Computed values

Task: estimate the PBE+U result for Dy2GdTl5 [Cmcm].
Answer: lattice parameter a 10.18 Å, cell length b 8.145 Å and length of lattice vector c 10.60 Å

Task: estimate the DFT-PBE result for Ca2V2O5 [Pbam] (uniaxially strained by +2.4% along [100]) (remark: not the ground state).
Answer: lattice parameter a 5.425 Å, cell length b 10.34 Å, length of lattice vector c 3.865 Å, density ρ 4.013 g cm⁻³, average nearest-neighbor distance 2.034 Å and minimum first-shell coordination distance d_min of O 1.933 Å

Q: What does PBE+D3(BJ) give for SbTaS2Se2 [P-6m2] (-1% uniaxial strain along [11-20])?
A: The lattice parameter a is 3.486 Å, the length of lattice vector c is 12.45 Å, the density ρ is 6.695 g cm⁻³, the average nearest-neighbor distance is 2.624 Å, the minimum first-shell coordination distance d_min of S is 2.643 Å and the d_max from S to its first coordination shell is 2.654 Å.

Q: What does DFT-PBE give for Si3CGe2 [P3m1]?
A: The lattice parameter a is 3.681 Å, the length of lattice vector c is 9.145 Å, the density ρ is 3.738 g cm⁻³ and the average nearest-neighbor distance is 2.165 Å.

Task: estimate the DFT-PBE result for Ba3ZrSn2O9 [P4/mmm] (under biaxial strain of +1.2% in the (001) plane).
Answer: lattice parameter a 4.254 Å, length of lattice vector c 12.45 Å, density ρ 6.518 g cm⁻³, average nearest-neighbor distance 2.270 Å, minimum first-shell coordination distance d_min of Ba 2.951 Å and d_max from Ba to its first coordination shell 3.008 Å

Task: estimate the DFT-PBE result for SnGeSi2O8 [Pmmm].
Answer: lattice parameter a 2.886 Å, cell length b 6.297 Å, length of lattice vector c 6.373 Å, density ρ 5.383 g cm⁻³ and average nearest-neighbor distance 1.847 Å

Task: estimate the r²SCAN+D3(BJ) result for In3GaSe4 [Pm].
Answer: lattice parameter a 6.856 Å, cell length b 3.951 Å, length of lattice vector c 8.635 Å, density ρ 5.376 g cm⁻³, average nearest-neighbor distance 2.570 Å and lattice parameter β (conventional cell) 105.4 degrees

Q: What does DFT-PBEsol give for ZrPt3Si3Ge [Pm] (at 12 GPa)?
A: The lattice parameter a is 5.511 Å, the cell length b is 3.793 Å, the length of lattice vector c is 5.747 Å, the density ρ is 11.76 g cm⁻³, the average nearest-neighbor distance is 2.454 Å and the minimum first-shell coordination distance d_min of Ge is 2.435 Å.

Task: estimate the DFT-PBEsol result for GeSi2 [Cm] (uniaxially strained by +1% along [010]).
Answer: lattice parameter a 20.17 Å, cell length b 3.934 Å, length of lattice vector c 6.721 Å, density ρ 3.399 g cm⁻³, average nearest-neighbor distance 2.373 Å and minimum first-shell coordination distance d_min of Ge 2.375 Å

Q: What does DFT-PBEsol give for Be3ZnO3Se [Pm] (uniaxially strained by +1.5% along [100])?
A: The lattice parameter a is 5.233 Å, the cell length b is 3.128 Å, the length of lattice vector c is 5.362 Å, the density ρ is 4.168 g cm⁻³, the average nearest-neighbor distance is 1.734 Å and the minimum first-shell coordination distance d_min of Se is 2.164 Å.

As measured, unstrained AuCuSn2 (P-3m1) has a = 4.26, c = 5.269 Å (single crystal, X-ray diffraction).
Task: estimate the DFT-PBEsol result for AuCuSn2 [P-3m1] (-3% uniaxial strain along [0001]).
Answer: lattice parameter a 4.263 Å, length of lattice vector c 5.092 Å, density ρ 10.32 g cm⁻³, average nearest-neighbor distance 2.635 Å, minimum first-shell coordination distance d_min of Sn 2.724 Å and d_max from Sn to its first coordination shell 2.821 Å

When unstrained MnSb (NiAs type, P63/mmc) is measured, a = 4.128, c = 5.796 Å and the density is 6.86 g/cm³.
Task: estimate the DFT-PBE result for hexagonal MnSb (under biaxial strain of +2% in the (0001) plane).
Answer: lattice parameter a 4.175 Å, length of lattice vector c 5.539 Å, density ρ 7.020 g cm⁻³, average nearest-neighbor distance 2.775 Å, minimum first-shell coordination distance d_min of Mn 2.769 Å and d_max from Mn to its first coordination shell 2.780 Å